DFT results

1. rock-salt BaO (space group Fm-3m): LAK average volume per atom 22 A^3/atom
2. MnF2 (space group P4/nbm): DFT-LDA highest spin moment of any atom 4.861 μB; vs measured: MnF2 (rutile, P42/mnm): ordered moment 5 μB (for Mn)
3. In3Co4Mg (space group P4/mmm): rVV10 (remark: without LO-TO splitting) highest-frequency Γ mode without LO–TO splitting 281 cm-1
4. Zn2MoTi3 (space group Cmmm): DFT (PBEsol) bulk modulus B0 139 GPa
5. Mg6TiO8 (space group Fm-3m): HSE06 hybrid DFT (remark: doubtful) me* 2.78 mₑ
6. Mg3Ga2O6 (space group R3m), on the lattice of Mg3In2O6: r2SCAN+rVV10 (remark: doubtful) orientationally averaged effective hole mass (harmonic average) 3.295 mₑ
7. WMoZrN3 (space group Imm2): DFT (PBEsol) volumetric mass density 10.35 g/cm³, average nearest-neighbour interatomic distance 1.999 Å, lattice parameter a 2.878 Å, lattice constant b 3.925 Å, unit cell dimension c 11.73 Å, ⟨d⟩ from the W site to its 4 NNs 1.991 Å
8. Sr3Ga3Ge2TaO14 (space group P321): TM (remark: doubtful: it includes the strain energy of another functional's geometry) formation energy -2.5 eV per atom
9. SnZrPb2O6 (space group Pmm2): HSE06 hybrid DFT distance from tin to the furthest atom in its first coordination sphere 2.107 Å
10. HfNiGa2 (space group Cmcm): DFT (PBEsol) average volume per atom 15 A^3/atom; vs measured: HfNiGa2 (I4mm): volume 15.16 Å³/atom (diffraction)
11. AlCu7 (space group Fm-3m): WC calculated band gap 0.0 eV
12. FeN3O3Br (space group P6_3mc): vdW-DF-C09 calculated band gap 1.3 eV
13. MoWNbSe6 (space group Cm), at 3 GPa: rVV10 average volume per atom 21 A^3/atom
14. Ga3Ta2 (space group P-1): r2SCAN meta-GGA formation energy -0.2 eV per atom
15. Cr2Zr2CN3 (space group Imm2), ferromagnetic: DFT (PBEsol) formation energy -0.9 eV per atom
16. MgAs4O8 (space group P-1): r2SCAN+D3(BJ) (remark: doubtful: it relaxed to a cell whose proportions differ from the given one's by over 8%) me* 1.04 mₑ
17. Pd3CuSr2P4 (space group P-4m2), +1.5% (001) biaxial strain: r2SCAN meta-GGA mean in-plane stress (negative in compression) 2.016 GPa
18. Zn5HgTe6 (space group P3m1): r2SCAN meta-GGA average volume per atom 30 A^3/atom
19. Mn8CrVTa6 (space group I4/mmm): HSE06 hybrid DFT formation energy 0.6 eV per atom
20. ordered Cu2CdSn0.5Si0.5SSe3 (space group Cm), under uniaxial strain of +3% in the [001] direction: DFT (PBEsol) energy difference ΔE with respect to the unstrained lattice 3.814 meV atom⁻¹, applied uniaxial stress (σ > 0 for tension) 1.896 GPa
21. Al2Ag2MgCa (space group P-3m1): r2SCAN meta-GGA volumetric mass density 4.420 g/cm³, average nearest-neighbour interatomic distance 2.786 Å, lattice parameter a 4.507 Å, unit cell dimension c 7.134 Å, ⟨d⟩ from the Ag site to its 3 NNs 2.603 Å
22. InTe2 (space group P-3m1), -1% (10-10) biaxial strain: DFT (PBEsol) average volume per atom 29 A^3/atom
23. TiMo3Se5Te3 (space group Cm), +2.25% biaxial strain in the (100) plane, other dimensions held: OFR2 D(E) averaged from about 0.4 eV below to about 0.4 eV above EF 0.409 states/eV per atom
24. Al3Zn2NiY3 (space group P-62m): DFT (PBEsol) average volume per atom 19 A^3/atom